Calculated properties

[SCAN0] CdHg4SSe4 (Imm2), neutral selenium vacancy (V_Se) (site 3 of 4), 30-atom cell: calculated maximum bandgap in the neighbourhood of the Fermi energy = 1.767 eV, calculated energy of the lowest unoccupied state relative to the highest occupied state = 1.767 eV
[r2SCAN meta-GGA] Ba2YInAg2S2Se4 (C2/m): electron effective mass m* = 0.25 m₀
[PBEsol+DMFT] Ir5Co4 (I4/mmm), (100) surface, 7.8 Å film (remark: not the ground state): largest lasting magnetic moment of any d shell in the paramagnetic regime = 1.292 μB, max. d-shell μ_inst = 1.783 μB, quasiparticle mass renormalization = 2.341
[HSE06 hybrid DFT] calcium molybdenum oxide (C2/c), germanium replacing molybdenum (Ge_Mo), 1 in 4: calculated maximum bandgap in the neighbourhood of the Fermi energy = 2.742 eV, calculated energy of the lowest unoccupied state relative to the highest occupied state = 1.860 eV, M_tot per cell = 2 μB, largest atomic spin magnetic moment = 0.762 μB [experiment: undoped CaMoO4 (tetragonal scheelite, I41/a): band gap 4.5 eV (single crystal, optical absorption)]
[optB88-vdW] Nb3Ir (Pm-3n), Bi substituting for Nb, 1 in 24 (remark: doubtful: it includes the strain energy of another functional's geometry): substitutional energy = 1.88 eV
[r2SCAN meta-GGA] WMoCuAl5 (P4/mmm), neutral aluminum-on-tungsten antisite defect (Al_W), 32-atom cell: density of states within about 0.4 eV of the Fermi energy = 0.272 states/eV per atom
[r2SCAN+SOC] MgHfZrZn (P4mm), (110) surface, 8.7 Å film: workfunction = 3.74 eV
[optB86b-vdW] Mg3Hf2TiN6(100) surface (C2/m), 19.8 Å film: valence band maximum below the vacuum level = 4.13 eV
[HSE06 hybrid DFT] orthorhombic perovskite zinc metagermanate, silicon replacing zinc (Si_Zn), 1 in 8 (remark: doubtful: it includes the strain energy of another functional's geometry): substitutional energy = 2.71 eV
[r2SCAN meta-GGA] Y3PdAg2 (P4/mmm), Au substituting for Pd, 1 in 4: a-axis lattice constant = 3.583 Å, lattice constant c = 10.82 Å, ⟨dNN⟩ (dopant site, 8-fold coordination) = 3.074 Å, volume change per atom = 0.592 %
[HSE06+D3(BJ)] NbMo3Se6Te2 (P1), antimony replacing selenium (Sb_Se) (site 1 of 6), 1 in 12: substitutional energy = 1.75 eV
[PET-OMAD-S (machine-learned potential)] In5Ga2P2As5 (Cm), Ge substituting for P (next to 1 Ga and 3 In), 1 in 6: substitutional energy = 1.26 eV
[PET-OMat-S (machine-learned potential)] La2Rh4AgSn3 (C222), antimony replacing tin (Sb_Sn) (8-fold site), 1 in 9: substitutional energy = -0.21 eV
[r2SCAN meta-GGA] Mg5GaSn (P4/mmm), cadmium replacing gallium (Cd_Ga), 1 in 8 (remark: doubtful): density of states within about 0.4 eV of the Fermi energy = 0.255 states/eV per atom
[DFT-LDA] YGaCl4 (C2/m): atomic volume = 26.0 Å³ per atom
[DFT (PBEsol)] MgZn2-type UNi2(10-10) surface, 8.4 Å film: magnetic moment = 0.49 μB/atom